{"formula": "GaSc3O6", "sg": "R-3, rhombohedral", "case": "under an applied pressure of 3 GPa", "xc": "DFT (PBE)", "cell volume per atom [Å³/atom]": 11.8}
{"formula": "cobalt(II) orthosilicate (Co2SiO4)", "sg": "Fd-3m, cubic", "xc": "DFT (PBEsol)", "cell volume per atom [Å³/atom]": 9.4, "experiment": "Co2SiO4 (Pnma): volume = 10.62 Å³/atom (diffraction)"}
{"formula": "Cd2HgZnTe4", "sg": "P3m1, trigonal", "case": "ordered P3m1 structure with 20% unlike-atom pairs", "xc": "Stillinger-Weber (force field)", "cell volume per atom [Å³/atom]": 32.4}
{"formula": "PbTiCSn", "sg": "P3m1, trigonal", "xc": "rev-vdW-DF2", "cell volume per atom [Å³/atom]": 21.4}
{"formula": "Ge5C3", "sg": "Amm2, orthorhombic", "case": "under an applied pressure of 5 GPa", "xc": "DFT (PBE)", "cell volume per atom [Å³/atom]": 14.6}
{"formula": "Sn2PtS3Se3", "sg": "Cm", "xc": "r2SCAN+rVV10", "cell volume per atom [Å³/atom]": 23.2}
{"formula": "Ga3AlP3Sb", "sg": "Pmm2, orthorhombic", "xc": "r2SCAN meta-GGA", "cell volume per atom [Å³/atom]": 22.3}
{"formula": "HfSnSe4", "sg": "Pmn21", "case": "at 20 GPa", "xc": "PET-MAD-S 1.6 (machine-learned potential)", "cell volume per atom [Å³/atom]": 20.8}
{"formula": "Sn4SeTe3", "sg": "C2/m", "xc": "PET-OMAD-S (machine-learned potential)", "cell volume per atom [Å³/atom]": 29.8}
{"formula": "SnMo2CGe2", "sg": "P3m1, trigonal", "xc": "DFT (PBE)", "cell volume per atom [Å³/atom]": 16.3}
{"formula": "CsCl-type NdCd", "case": "(110)-plane biaxial strain: -1%", "xc": "LAK", "cell volume per atom [Å³/atom]": 32.5}
{"formula": "Hf2ZrTiO8", "sg": "P-42m, tetragonal", "case": "(001)-plane biaxial strain: -2.4%", "xc": "MACE-MPA-0 (machine-learned potential)", "cell volume per atom [Å³/atom]": 10.8}
{"formula": "H4NF", "sg": "P6_3mc, hexagonal", "case": "(0001)-plane biaxial strain: -1%", "xc": "DFT-LDA", "cell volume per atom [Å³/atom]": 9.5, "experiment": "unstrained H4NF (P63mc): volume = 10.17 Å³/atom (diffraction)"}
{"formula": "TiNbCN", "sg": "R3m, rhombohedral", "xc": "DFT-LDA", "cell volume per atom [Å³/atom]": 10.1}
{"formula": "In5GaN6", "sg": "Cm", "xc": "DFT (PBE)", "cell volume per atom [Å³/atom]": 15.3}
{"formula": "ordered WS0.5Se1.5", "sg": "P3m1, trigonal", "xc": "GFN1-xTB (tight binding)", "cell volume per atom [Å³/atom]": 18.3}
{"formula": "Ga3Al", "sg": "I4/mmm", "case": "at 8 GPa", "xc": "DFT (PBE)", "cell volume per atom [Å³/atom]": 16.4}
{"formula": "ScTiBiAlO6", "sg": "R3, rhombohedral", "case": "(0001)-plane biaxial strain: -0.8%", "xc": "DFT (PBEsol)", "remark": "doubtful: the cells may differ in a second way, such as a distortion that only some of them made, so their differences needn't come from the stated change", "cell volume per atom [Å³/atom]": 11.4}
{"formula": "1T-Sc2CCl2", "xc": "rVV10", "cell volume per atom [Å³/atom]": 18.3}
{"formula": "ordered Ge0.2Si0.8", "sg": "Cm, monoclinic", "case": "(100)-plane biaxial strain: -0.5%", "xc": "GFN1-xTB (tight binding)", "cell volume per atom [Å³/atom]": 22.3}
{"formula": "In2AlSb3", "sg": "C222, orthorhombic", "xc": "r2SCAN meta-GGA", "cell volume per atom [Å³/atom]": 33.2}
{"formula": "Ta2WCN2", "sg": "Amm2, orthorhombic", "case": "-1.5% uniaxial deformation along [010]", "xc": "r2SCAN+rVV10", "cell volume per atom [Å³/atom]": 11.3}
{"formula": "Pb2TiSnO6", "sg": "Pmm2, orthorhombic", "xc": "DFT (PBE)", "cell volume per atom [Å³/atom]": 13.8}
{"formula": "NbNi3", "sg": "Pmmn, orthorhombic", "case": "(001)-plane biaxial strain: +1.5%", "xc": "PET-MAD-S 1.6 (machine-learned potential)", "cell volume per atom [Å³/atom]": 12.3, "experiment": "unstrained NbNi3 (Pmmn): volume = 12.44 Å³/atom (diffraction)"}
{"formula": "hafnium mononitride (HfN)", "sg": "P6_3/mmc, hexagonal", "case": "at 5 GPa, starting from the NiAs-type structure", "xc": "DFT (PBEsol)", "cell volume per atom [Å³/atom]": 11.6, "experiment": "HfN (Fm-3m) at ambient pressure: volume = 11.53 Å³/atom (diffraction)"}
{"formula": "NiPd", "sg": "Pm-3m, cubic", "xc": "revPBE", "cell volume per atom [Å³/atom]": 13.6}
{"formula": "paraelectric LN", "xc": "DFT (PBE)", "cell volume per atom [Å³/atom]": 10.8, "experiment": "volume = 10.29 Å³/atom (diffraction)"}
{"formula": "Si2N2O", "sg": "Cmc21", "case": "+1% biaxial strain in the (001) plane", "xc": "PET-OMat-S (machine-learned potential)", "cell volume per atom [Å³/atom]": 12.4, "experiment": "unstrained Si2N2O (Cmc21): volume = 11.70 Å³/atom (diffraction)"}
{"formula": "Sc6InAlN8", "sg": "Pmmm, orthorhombic", "case": "-0.75% uniaxial deformation along [100]", "xc": "DFT (PBE)", "cell volume per atom [Å³/atom]": 11.3}
{"formula": "Na2IrO3", "sg": "C2/m", "case": "+1.2% uniaxial strain along [010]", "xc": "SevenNet-0 (machine-learned potential)", "cell volume per atom [Å³/atom]": 11.8}
{"formula": "Pb2TiMoO6", "sg": "Fm-3m", "xc": "DFT (PBE)", "cell volume per atom [Å³/atom]": 12.8}
{"formula": "CdInAlO4", "sg": "R3m, rhombohedral", "case": "(0001)-plane biaxial strain: -0.75%", "xc": "SevenNet-l3i5 (machine-learned potential)", "cell volume per atom [Å³/atom]": 12.6}